| compound | symmetry | case | method | result | measured |
|---|---|---|---|---|---|
| Sr₂Ca₂Sb₂S | I4/mmm, tetragonal | - | MS1 | computed smallest direct gap 1.483 eV | - |
| BiSe2 | C2/m | -0.75% biaxial strain in the (001) plane | HSE06+D3(BJ) | computed smallest direct gap 1.345 eV | - |
| Ga₃Al₅N₈ | P1, triclinic | P1 ordered phase, 50% dissimilar pairs | r²SCAN+D3(BJ) | computed smallest direct gap 3.965 eV | - |
| CsMg₄PAs₂ | P4/mmm, tetragonal | - | DFT-LDA | computed smallest direct gap 1.122 eV | - |
| C₆H₆BFO₂ | P2₁/c, monoclinic | ε_biax = +2% in the (010) plane, all other strains zero | RS-DDH | computed smallest direct gap 6.712 eV | - |
| MgHg₂ZnTe₄ | P4̄m2, tetragonal | - | DD-RSH-CAM | computed smallest direct gap 1.313 eV | - |
| Cs₂TlBr₃ | Immm, orthorhombic | - | DFT-LDA | computed smallest direct gap 3.584 eV | - |
| LiSeAsTe | Cm, monoclinic | - | HSE03 | computed smallest direct gap 0.417 eV | - |
| BiSb₅Se₆Te₃ | P3m1, trigonal | - | B1WC | computed smallest direct gap 1.069 eV | - |
| C6H17AsN2O5 | P-1 | - | r²SCAN | computed smallest direct gap 4.501 eV | - |
| Pb₂HfZrO₆ | Fm3̄m, cubic | - | WC | computed smallest direct gap 2.333 eV | - |
| GaSe₂ | P1, triclinic | +2.4% strain along [100], no Poisson relaxation | TASK | computed smallest direct gap 1.501 eV | - |
| CH3N3O2Se | P-1 | - | DSH | computed smallest direct gap 7.286 eV | - |
| ScTlF6 | R-3 | on the lattice of InTlF6 | HSE | computed smallest direct gap 6.252 eV | - |
| C₁₀H₁₈ | P2₁/c, monoclinic | under an applied pressure of 2 GPa | TM | computed smallest direct gap 6.432 eV | - |
| Zn₃HgSSe₃ | Pm, monoclinic | - | HSE | computed smallest direct gap 1.576 eV; median optical transition energy E_med 6.388 eV | - |
| hafnium diselenide (HfSe₂) | Pca2₁, orthorhombic | - | OFR2 | computed smallest direct gap 1.241 eV | HfSe2 (1T, P-3m1): smallest direct gap = 2.02 eV (reflectivity) |
| Cu₃AgTiTe₄ | I222, orthorhombic | - | HSE | computed smallest direct gap 1.841 eV | - |
| Na₂ZnBr₂I₂ | P1, triclinic | cell parameters taken from Ag₂ZnBr₂I₂ | r²SCAN | computed smallest direct gap 3.913 eV | - |
| InAl₅N₆ | P3m1, trigonal | (0001) biaxial strain, ε = -3% | GGA-PBEsol | computed smallest direct gap 1.119 eV | - |
| Sn2H2Cl4 | P21/c | - | rVV10 | computed smallest direct gap 2.788 eV | - |
| PbAs₂O₆ | P3̄1m, trigonal | under an applied pressure of 7.5 GPa | HSE06@PBE | computed smallest direct gap 3.760 eV | - |
| ZrTi₃Pd₄In₂Sb₂ | C2, monoclinic | - | r²SCAN0 | computed smallest direct gap 1.423 eV | - |
| zinc metasilicate ilmenite | - | +3.6% strain along [0001], no Poisson relaxation | r²SCAN | computed smallest direct gap 4.415 eV | - |